Simulation summary

Ti2SrPbO6 (P4mm, #99) (+1.5% [110] uniaxial strain) was studied in DFT-PBEsol, where its volume per atom equals 12.1 Å^3/atom.

Within DFT-PBEsol, cubic perovskite TiSrO3 (+2% isotropic strain within the (001) plane) is found to have a volume per atom of 12.1 Å^3/atom. Experimentally, unstrained TiSrO3 (Pm-3m) has a volume of 11.85 Å³/atom (diffraction).

WTa (Cmmm, #65) was studied in DFT-r2SCAN, where its volume per atom equals 16.8 Å^3/atom.

AgAu2Zr5Hf (Fmm2, #42) was studied in DFT-PBEsol, where its volume per atom equals 20.4 Å^3/atom.

Within PET-MAD-S 1.6 (machine-learned potential), HgRu2Si (P4/mmm, #123) (-2.4% [110] uniaxial strain) is found to have a volume per atom of 14.5 Å^3/atom.

δ-MoN (P63mc, #186) was studied in DFT-PBEsol, where its volume per atom equals 9.8 Å^3/atom. Experiment gives it a volume of 10.01 Å³/atom (diffraction).

NbRuO4 (P21/c, #14) was studied in DFT-PBEsol, where its volume per atom equals 10.0 Å^3/atom.

AlNiMnTa (F-43m, #216) was studied in DFT (LDA), where its volume per atom equals 12.6 Å^3/atom.

rock salt LiCl (Fm-3m, #225) was studied in DFT (LDA), where its volume per atom equals 15.3 Å^3/atom. Measurements on it find a volume of 17.00 Å³/atom (diffraction).

WMoS3Te (P3m1) (-1.5% biaxial strain in the (0001) plane) was studied in PBE+D3(BJ), where its volume per atom equals 18.4 Å^3/atom.

Sn4As3 (R-3m) was studied in optB88-vdW, where its volume per atom equals 27.7 Å^3/atom. Experimentally, it has a volume of 24.76 Å³/atom (diffraction).

SnHfS2Se2 (P3m1, #156) (-3% isotropic strain within the (0001) plane) was studied in PBE+D3(BJ), where its volume per atom equals 22.7 Å^3/atom.